Simulation summary

Formula, Symmetry, System, Functional, Calculated band gap [eV], experimental value
wurtzite magnesium selenide, #186, (10-10) plane strained biaxially by -1.2%, HSE, 3.67, "unstrained MgSe (zincblende, F-43m): band gap = 4.0 eV"
triclinic ZrAuCl6 (zirconium gold chloride), #2, (010) plane strained biaxially by -3%, HSE06+D3(BJ), 0.00, -
trigonal ditantalum silicide, #164, (10-10) plane strained biaxially by -1%, r²SCAN, 0.00, "unstrained Ta2Si (I4/mcm): band gap = 0 eV (metallic, no gap)"
monoclinic CaCdAl8O14 (calcium cadmium aluminum oxide), #5, uniaxial strain ∥ [010]: +0.75%, HISS, 6.15, -
rock-salt zinc oxide, -, uniaxial strain ∥ [001]: +1.5%, DD-RSH-CAM, 3.62, "unstrained ZnO (wurtzite, P63mc): band gap = 3.37 eV"
hexagonal zinc sulfide, #186, -, CAM-B3LYP, 6.00, "ZnS (zinc blende, F-43m): band gap = 3.7 eV"
monoclinic Hf5Zr3S4 (hafnium zirconium sulfide), #8, -, HSE, 0.00, -
tetragonal CdZn3O4 (cadmium zinc oxide), #115, -, r²SCAN, 0.66, "CdZn3O4 (alloy, P63mc): band gap = 2.46 eV (film, near-band-edge luminescence)"
orthorhombic Ga2Al2PAs3, #42, (001) plane strained biaxially by +1.5%, B1WC, 1.92, -
Mg3Zn3SiO8, C2/m, -, DD-RSH-CAM, 6.22, -
rhombohedral TiSiC2, #160, -, PBEsol+DMFT, 1.25, -
monoclinic AgCuBi2S2Te2, #5, -, HISS, 1.00, -
MgTiRhIn, F-43m, -, TPSSh, 0.89, -
Ga2Te3, Cm, -, evGW0@r2SCAN, 1.12, "Ga2Te3 (sphalerite type, F-43m): band gap = 1.1 eV"
hcp Au, P63/mmc, -, HSEsol, 0.00, "Au (Fm-3m): band gap = 0 eV (a metal, no gap)"
monoclinic In2PbBr2I2, #12, "+2.4% (100) biaxial strain, out-of-plane dimension fixed", HSE, 2.27, -
Al3BP4, Pmm2, -, HSE, 1.65, -
trigonal intermetallic Ni2Ga2Al, #164, -, rSCAN, 0.00, -
cubic KRbNaBiF6, #216, at the lattice parameters of KRbNaInF6, N12-SX, 6.60, -
trigonal GeSi2, #164, (0001) plane strained biaxially by +0.5%, WC, 0.44, -
cubic Ba2TiPtO6 (barium titanium platinum oxide), #225, -, GGA-PBEsol, 0.95, -
monoclinic Li2AlGaI8 (lithium aluminum gallium iodide), #5, uniaxial strain ∥ [001]: +1.5%, DD-PBE0, 4.91, -
rhombohedral NaLi2BiI6 (sodium lithium bismuth iodide), #146, (0001) plane strained biaxially by +3%, HSE, 3.38, -
tetragonal PdNiGe (palladium nickel germanide), #129, "+1.5% (110) biaxial strain, out-of-plane dimension fixed", HSE12s, 0.00, -
W2V2Si3Ge, Pm, on the lattice of W2Ti2Si3Ge, HISS, 0.00, -
Hf2PtS5Se, P3m1, +2% uniaxial strain along [1-100], r2SCAN+D3(BJ)-ATM, 0.84, -
Na6OSI2, Fm-3m, -, GGA-PBEsol, 2.24, -
orthorhombic intermetallic Al6ZrSn, #38, -, GGA-PBEsol, 0.00, -
TaWRu4Rh2, C2/m, -, HSE, 0.00, -
Ga3Al2As3P2, Cm, +0.75% shear strain between [001] and [010], r2SCANh, 2.19, -
GeBi2Se4, R-3m, -, HSE, 0.89, -
monoclinic Hf3TeS2H3Br3, #8, -, r2SCAN+D3(BJ), 2.19, -